DFT results

ScO2 (C2/m), ε_[100] = +3%, uniaxial by PET-OMat-S+D3(BJ) (machine-learned potential) (remark: without LO-TO splitting) -> maximum zone-center phonon frequency (no LO-TO splitting) 905 cm⁻¹
HfSnS2Se2 (Cm), ε_[001] = -1.5%, uniaxial by r2SCAN+D3(BJ) (remark: without LO-TO splitting) -> maximum zone-center phonon frequency (no LO-TO splitting) 321 cm⁻¹
MoP2 (C2/m), at 9 GPa by hybrid DFT (HSE06) (remark: without LO-TO splitting) -> maximum zone-center phonon frequency (no LO-TO splitting) 548 cm⁻¹
Cu3Pt (R-3m), lattice parameters set to Cu3Ni values by DFT (r2SCAN) (remark: without LO-TO splitting) -> maximum zone-center phonon frequency (no LO-TO splitting) 327 cm⁻¹
Y2IrAuC (P4/mmm) by PET-OMat-S (machine-learned potential) (remark: without LO-TO splitting) -> maximum zone-center phonon frequency (no LO-TO splitting) 858 cm⁻¹
Ba2Hg3Ga (Pmm2), on the lattice of Ba2Ag3Ga by DFT (r2SCAN) (remark: without LO-TO splitting) -> maximum zone-center phonon frequency (no LO-TO splitting) 172 cm⁻¹
TiRuRhAl (F-43m) by DFT-PBEsol (remark: without LO-TO splitting) -> maximum zone-center phonon frequency (no LO-TO splitting) 325 cm⁻¹
Lu3YO6 (P3m1) by DFT-PBEsol (remark: without LO-TO splitting) -> maximum zone-center phonon frequency (no LO-TO splitting) 546 cm⁻¹
MgCd3SSe3 (R3m), +2% biaxial strain parallel to (0001), zero out-of-plane strain by hybrid DFT (HSE06) (remark: without LO-TO splitting) -> maximum zone-center phonon frequency (no LO-TO splitting) 295 cm⁻¹
In3BP2Sb2 (Cm) by DFT-PBEsol (remark: without LO-TO splitting) -> maximum zone-center phonon frequency (no LO-TO splitting) 531 cm⁻¹
2H-WSe2 (P6_3/mmc), applied [11-20]–[1-100] shear of +3.6% by rVV10 (remark: without LO-TO splitting) -> maximum zone-center phonon frequency (no LO-TO splitting) 289 cm⁻¹; vs experimental value: unstrained WSe2 (P63/mmc): highest zone-centre phonon 310 cm⁻¹ (resonant Raman scattering)
Hg2ZnTe3 (Imm2) by PET-OMAD-S (machine-learned potential) (remark: without LO-TO splitting) -> maximum zone-center phonon frequency (no LO-TO splitting) 176 cm⁻¹